Simulation summary

According to MACE-MPA-0 (machine-learned potential), SrMgAl4 (F-43m) has an atomic volume of 21.3 Å³/atom. According to SevenNet-0 (machine-learned potential), YCu2O4 (I41/a) ((001) in-plane biaxial strain of +3%, no out-of-plane cell relaxation) has a ΔE vs. the undeformed cell of 18.51 meV atom⁻¹ and a ⟨σ∥⟩ (tension positive) of 8.335 GPa. According to HSE06, RbInI4O12 (C2) has a calculated direct gap Eg,dir of 4.586 eV. At the PBEsol level, silicon carbide (P3m1) (biaxially strained by +2% in the (11-20) plane) shows an εzz (z normal to the (11-20) plane) of -0.579 %. At the mBEEF level, Pb4Po3Te (Pm-3m) shows an atomic volume of 35.4 Å³/atom. According to PBEsol, NpNi2Si2 (I4/mmm) (remark: doubtful) has a unit-cell edge length c of 9.618 Å. In experiments on it, a = 3.935, c = 9.466 Å (ThCr2Si2 type). At the r2SCAN0 level, silane (C2/c) (under 6 GPa) shows a calculated direct gap Eg,dir of 7.530 eV and a median photon energy of the optical transitions of 10.59 eV. According to PBEsol, InAl2AsSb2 (Cm) has an atomic volume of 28.6 Å³/atom. According to r2SCAN+rVV10, MgCdCu3Sn (P63mc) (remark: doubtful: it includes the strain energy of another functional's geometry) has a formation energy of -0.05 eV per atom. According to PBEsol+DMFT, MoCu3S4 (P-42m) has a highest long-lived on-site d-electron moment in the paramagnetic (PM) phase of 0.587 μB, a maximum equal-time d-shell moment of 1.825 μB and a mass enhancement m*/m of 1.529. At the PBEsol level, Li2CuPS4 (I-42m) shows a median photon energy of the optical transitions of 5.514 eV. At the PBEsol level, Ta6CoC3S6 (C2/m) shows an atomic volume of 14.3 Å³/atom. At the mBEEF level, Mg5Pd4Pt (P4/mmm) (+2.25% [100]/[001] shear strain) (remark: doubtful) shows a density of states N(E) averaged over approximately EF ± 0.2 eV of 0.234 states/eV per atom. At the HSE06 level, Sr3MoO6 (C2/m) (uniaxially strained by -2.25% along [010], zero transverse strain) shows a calculated direct gap Eg,dir of 3.917 eV, a ΔE vs. the undeformed cell of 4.629 meV atom⁻¹ and a uniaxial stress (tension positive) of -4.226 GPa. At the PET-MAD-S 1.6 (machine-learned potential) level, rutile tungsten dioxide shows an atomic volume of 11.0 Å³/atom. Measurements on WO2 (P21/c) find a volume of 11.09 Å³/atom (diffraction). At the r2SCAN level, PtPd4Cu3 (Pmmm) shows an atomic volume of 13.8 Å³/atom. At the r2SCAN level, post-perovskite MgGeO3 (Cmcm) shows a CBM effective mass of 0.31 m_e. According to GFN1-xTB (tight binding), W3Se4 (R-3) has a VRH shear modulus G of 15.68 GPa, an isotropic Young's modulus in the Voigt–Reuss–Hill (VRH) scheme of 40.90 GPa, a C11 of 57.34 GPa, a C12 of 24.22 GPa, a C13 of 21.08 GPa and a C33 of 65.25 GPa. According to r2SCAN, BeCd3Te3S (R3m) has a CBM effective mass of 0.15 m_e. At the PBEsol level, ZrNiGa (P63/mmc) shows a bulk modulus B0 of 141 GPa. According to SG4, RuNi3Ge2Si2 (Amm2) (-2% uniaxial strain along [010]) has a calculated band-gap energy of 0.00 eV. At the PET-OMat-S (machine-learned potential) level, ordered Hf0.25Zr0.75P (P-6m2) (P-6m2 configuration, 20% heteroatomic pairs) shows a formation energy of -1.39 eV per atom. At the r2SCAN+D3(BJ) level, FeN3O3Br (P63mc) (under 1 GPa) (remark: doubtful) shows a hole effective mass (harmonic mean over directions) of 3.007 m_e. According to r2SCAN, CaFeN3 (Cmcm) (remark: doubtful) has a formation energy of -0.41 eV per atom. According to PET-OMat-S (machine-learned potential), Zr3NbCN2 (Imm2) has a min. optical phonon freq. at Γ (imag. as negative) of 178.6 1/cm. At the MACE-MPA-0 (machine-learned potential) level, ordered NaNbSe1.5S0.5 (P3m1) shows a bulk modulus B0 of 74 GPa. According to HSE06+D3(BJ), C7H5Br2NO2 (P-1) (under 1 GPa) has an atomic volume of 11.4 Å³/atom. Experimentally, C7H5Br2NO2 (P-1) at ambient pressure has a volume of 12.35 Å³/atom (293 K, diffraction). According to rev-vdW-DF2, GePBr (P63mc) (under 2 GPa) has a min. optical phonon freq. at Γ (imag. as negative) of -54.59 1/cm. At the PET-OMat-S (machine-learned potential) level, ScNbMnFe (P42/mmc) ((001) in-plane biaxial strain of +4.5%, no out-of-plane cell relaxation) shows a ΔE vs. the undeformed cell of 54.66 meV atom⁻¹ and a ⟨σ∥⟩ (tension positive) of 10.81 GPa. According to revTPSS, CrPt6Mn (P4/mmm) has a density of states N(E) averaged over approximately EF ± 0.2 eV of 1.053 states/eV per atom, a spin polarisation of the electronic states near the Fermi level of 44.14 % and a max. atomic spin moment ms of 3.768 μB. According to HSE06, vanadium monoselenide (P63/mmc) (uniaxial [1-100] strain of +2.4%) (remark: not the ground state; doubtful) has a calculated band-gap energy of 1.11 eV. According to HSE06+D3(BJ), InSbSSe2 (P3m1) (-0.5% uniaxial strain along [11-20]) has a CBM effective mass of 0.17 m_e.